Computed values

crystal  symmetry  case  functional  remark  result  measured
GdPd5Cd4  #83  -  r²SCAN  -  net magnetic moment μ 0.72 μ_B/atom  -
Mo2CrB6  #191  -  r²SCAN  -  incompressibility 281 GPa  -
Mn2NiAuAs2  P-4m2  -  r²SCAN  -  E_form -0.29 eV per atom  -
half-Heusler LiMgBi  #216  -  r²SCAN  -  mean atomic volume 25.8 Å3/atom  -
211 MAX phase Nb2AlC  -  compare: mixture  GGA-PBE  -  volume per atom (PBE) 14.67 Å3/atom; formation energy ΔE_f at the Perdew–Burke–Ernzerhof level -0.543 eV per atom  -
Sc2MgCu2  #127  -  r²SCAN  -  crystal density 4.40 g/cm3; energy above the lowest-energy combination of other phases -6 meV per atom; cohesive energy 3.74 eV per atom; Fermi-level density of states 1.01 per eV per atom  -
RbCuSe  #51  -  r²SCAN+rVV10  the crystal is unstable  decomposition energy for Se(s) loss 0.83 eV per Se atom  -
CrMn2As2  C2/m  -  r²SCAN  -  mean atomic volume 18.3 Å3/atom  -
antimony pentachloride  #15  -  r²SCAN+D4  -  mean atomic volume 30.4 Å3/atom  SbCl5 (P63/mmc): volume = 32.43 Å³/atom (diffraction)
LiOsWO6  #150  -  HSE  -  net magnetic moment μ 0.00 μ_B/atom  -
HfMnGe  #189  -  r²SCAN  -  largest atomic magnetic moment 3.35 Bohr magnetons; magnetization 0.66 T; absolute value of the spin polarization at E_F 2 %  -
SrCaSi2O6  #225  nonmagnetic calculation  r²SCAN  -  incompressibility 236 GPa  -
CoNi3B2  #42  -  r²SCAN  -  E_form -0.24 eV per atom  -
La2PtGe6  #65  -  r²SCAN  -  crystal density 7.44 g/cm3; energy above the lowest-energy combination of other phases 147 meV per atom; cohesive energy 4.65 eV per atom; Fermi-level density of states 0.43 per eV per atom  -
TlCl2  #88  -  r²SCAN+rVV10  -  G 5 GPa; modulus of elasticity in tension 14 GPa  -
LiTlCoS2  #119  -  r²SCAN  -  net magnetic moment μ 0.00 μ_B/atom  -
K4IrO4  I4/m  -  r²SCAN  -  mean atomic volume 18.2 Å3/atom  -
Ba3MnTc2O9  R3m  -  r²SCAN+U  -  E_form -2.48 eV per atom  -
NaMnTiF6  #149  -  GGA-PBEsol  the magnetic order is undecided  largest atomic magnetic moment 4.13 Bohr magnetons; magnetization 0.00 T; energy gain of the FM state over the most stable alternative spin configuration 0.0 meV per magnetic atom  -
UAu2Al2  #129  -  r²SCAN  -  E_form -0.53 eV per atom  -
zirconium monobromide  #12  -  GGA-PBE  -  largest atomic magnetic moment 0.17 Bohr magnetons; magnetization 0.03 T; absolute value of the spin polarization at E_F 20 %; energy gain of the FM state over the most stable alternative spin configuration -1 meV per magnetic atom  -
TaPt  #63  -  GGA-PBE  -  G 56.3 GPa; modulus of elasticity in tension 156 GPa  -
NaHg2O2I  #180  -  HSE  -  calculated band gap 2.56 eV  -
Ba3Tc2O7  #139  -  HSE  -  net magnetic moment μ 0.00 μ_B/atom  -